DFT results

* FeCo2Ni2 (R3m): mBEEF (remark: doubtful: it includes the strain energy of another functional's geometry) energy of formation 0.00 eV per atom
* Ba2CuSi2O7 (P-421m): r2SCAN volume 15.3 Å³ per atom [measured: volume = 15.19 Å³/atom (diffraction)]